First-principles data

GW (G0W0@PBEsol) run on AuBr in P42/ncm, +2% uniaxial strain along [100] finished: calculated smallest valence-to-conduction band gap at the same k-point = 2.523 eV
PBEsol run on K4AlTaCl12 in R-3m, No. 166, +2.4% biaxial strain in (10-10), no Poisson relaxation finished: calculated smallest valence-to-conduction band gap at the same k-point = 1.371 eV
RPBE run on β-Si3N4 in P63/m finished: calculated smallest valence-to-conduction band gap at the same k-point = 4.596 eV [lab value: Si3N4 (Fd-3m): band gap = 5.05 eV]
PBE run on NaH in Fm-3m finished: calculated smallest valence-to-conduction band gap at the same k-point = 4.508 eV
PBE run on rock-salt GaN in Fm-3m, No. 225 finished: calculated smallest valence-to-conduction band gap at the same k-point = 2.412 eV [lab value: GaN (P63mc): band gap = 3.4 eV (bulk)]
HSEsol run on Bi4Ti3O12 in C2/m, No. 12, 8 GPa finished: calculated smallest valence-to-conduction band gap at the same k-point = 3.874 eV
rev-vdW-DF2 run on ordered W0.75Mo0.25S0.5Se1.5 in P3m1, No. 156, uniaxially strained by -1% along [1-100] finished: calculated smallest valence-to-conduction band gap at the same k-point = 0.907 eV
HSE06 run on ScSi2TaO8 in I-4m2, -1% uniaxial strain along [001] finished: calculated smallest valence-to-conduction band gap at the same k-point = 5.481 eV
HSE06@PBE run on PbGe2SiO8 in P2, No. 3, cell parameters taken from SnGe2SiO8 finished: calculated smallest valence-to-conduction band gap at the same k-point = 2.955 eV
PBEsol run on LiLu4ScS8 in F-43m, No. 216, cell parameters taken from LiLu4AlS8 finished: calculated smallest valence-to-conduction band gap at the same k-point = 1.761 eV
PBE run on YInAlN3 in C2/m, No. 12 finished: calculated smallest valence-to-conduction band gap at the same k-point = 1.835 eV
PBE run on Na2H2OSe in Pm, at 12 GPa finished: calculated smallest valence-to-conduction band gap at the same k-point = 2.774 eV
HSE06@PBE run on PdSe2O5 in C2/c, No. 15, -1% (010) biaxial strain finished: calculated smallest valence-to-conduction band gap at the same k-point = 2.494 eV
HSEsol run on 3R-AgScO2 finished: calculated smallest valence-to-conduction band gap at the same k-point = 4.172 eV
AM05 run on RbSbF6 in R-3, No. 148 finished: calculated smallest valence-to-conduction band gap at the same k-point = 4.435 eV
GW (G0W0@PBE) run on ordered Ti0.5Zr0.5S2 in P3m1, No. 156, uniaxially strained by -0.75% along [11-20] finished: calculated smallest valence-to-conduction band gap at the same k-point = 1.444 eV
r2SCAN run on β-K2CO3, uniaxially strained by +1.5% along [010] finished: calculated smallest valence-to-conduction band gap at the same k-point = 4.654 eV
LDA run on cinnabar HgTe in P3121, at 1 GPa finished: calculated smallest valence-to-conduction band gap at the same k-point = 0.628 eV [lab value: HgTe (F-43m) at ambient pressure: band gap = 0 eV (a semimetal, at an unstated temperature)]
PBE+D3(BJ) run on cubic RbPbBr3 in Pm-3m, No. 221 finished: calculated smallest valence-to-conduction band gap at the same k-point = 1.603 eV
PBE0@PBE run on Rb2TaNbO6 in Pm finished: calculated smallest valence-to-conduction band gap at the same k-point = 5.001 eV
HSE06@PBE run on Ga2AlAs3 in P3m1, No. 156, +1.2% (0001) biaxial strain finished: calculated smallest valence-to-conduction band gap at the same k-point = 1.247 eV
GW (G0W0@PBE) run on Sb2STe2 in R3m, No. 160, 1.5 GPa (remark: doubtful: the step to a band edge, which was taken from another method's bands, may not hold here) finished: calculated smallest valence-to-conduction band gap at the same k-point = 0.416 eV
GW (G0W0@PBE) run on ordered Hf0.75Zr0.25O2 in P-4m2, No. 115, +1.2% (001) biaxial strain finished: calculated smallest valence-to-conduction band gap at the same k-point = 5.846 eV
PW91 run on NaCl-type LiBr finished: calculated smallest valence-to-conduction band gap at the same k-point = 4.915 eV [lab value: band gap = 7.6 eV (rock salt, mostly low-temperature values)]